[PBE+D3(BJ)] NbMo2TaS8 in P-6m2: average volume per atom = 18.0 Å3/atom
[PBE] MgMn2O4 in Fddd: average volume per atom = 11.2 Å3/atom [measured: MgMn2O4 (I41/amd): volume 10.88 Å³/atom (diffraction)]
[GFN1-xTB (tight binding)] WTiS2Se2 in Cm: average volume per atom = 17.6 Å3/atom
[r2SCAN] SnGe2SiO8 in C2/m: shortest center-to-vertex distance in the O coordination polyhedron = 1.772 Å, first-shell O bond distance (max.) = 2.032 Å
[PBE] antifluorite Na2S in Fm-3m: mass per unit volume = 1.835 g/cm^3, mean nearest-neighbour distance = 2.841 Å, a = 6.561 Å, shortest Na nearest-neighbor distance = 2.841 Å [measured: density 1.856 g/cm³ (cubic, 287 K), a = 6.53 Å (fluorite, X-ray diffraction)]
[PBEsol] LiCrTiO4 in Imma, +1.6% biaxial strain in the (010) plane: a = 5.874 Å, cell length b = 5.853 Å, lattice parameter c = 8.353 Å, mass per unit volume = 3.951 g/cm^3, mean nearest-neighbour distance = 1.971 Å, shortest center-to-vertex distance in the Cr coordination polyhedron = 1.983 Å
[PET-OMAD-S (machine-learned potential)] zinc-blende ZnSe in F-43m, -1.5% biaxial strain in the (110) plane: average volume per atom = 22.0 Å3/atom [measured: unstrained ZnSe (F-43m): volume 22.55 Å³/atom (diffraction)]
[rigid-ion Morse (force field)] SnSi3O8 in Immm: maximum zone-centre vibrational frequency of the computational cell = 1022 cm⁻¹, configurational energy (Cmmm ordering taken as zero) = -2.948 meV atom⁻¹
[RPBE] MnRhNiPb in F-43m (remark: without LO-TO splitting): highest-frequency Γ mode without LO–TO splitting = 173 cm⁻¹
[rev-vdW-DF2] zinc-blende BN: theoretical band gap Eg = 4.50 eV [measured: band gap 6.5 eV (cubic)]
[PBEsol] SnAl3 in Cmmm: density of states within about 0.2 eV of the Fermi energy = 0.458 states/eV per atom, G_VRH = 10.54 GPa, modulus of elasticity (Hill average) = 29.98 GPa, Poisson's ratio νH in the Hill approximation = 0.423, speed of sound (longitudinal, polycrystalline) = 4.273 km s⁻¹, polycrystalline shear wave velocity = 1.561 km s⁻¹
[MACE-MPA-0 (machine-learned potential)] TiTaSe2Te2 in Pm (remark: without LO-TO splitting): highest-frequency Γ mode without LO–TO splitting = 263 cm⁻¹
[PBE] cubic SrSnO3 in Pm-3m: mass per unit volume = 6.124 g/cm^3, mean nearest-neighbour distance = 2.220 Å, a = 4.101 Å, mean bond length between the Sn site and its 6 nearest neighbours = 2.050 Å [measured: SrSnO3 (orthorhombic, Pnma): density 6.56 g/cm³ (powder, X-ray density)]
[PBE] Li2Sn2C3 in R3m: density of states within about 0.2 eV of the Fermi energy = 0.328 states/eV per atom
[r2SCAN] B3PAs2 in Imm2, +2.4% biaxial strain in the (100) plane: a = 3.306 Å, cell length b = 10.21 Å, lattice parameter c = 4.815 Å, mass per unit volume = 4.358 g/cm^3, mean nearest-neighbour distance = 2.024 Å, shortest center-to-vertex distance in the As coordination polyhedron = 2.074 Å
[EAM (force field)] FeCo7 in P4/mmm: average volume per atom = 11.2 Å3/atom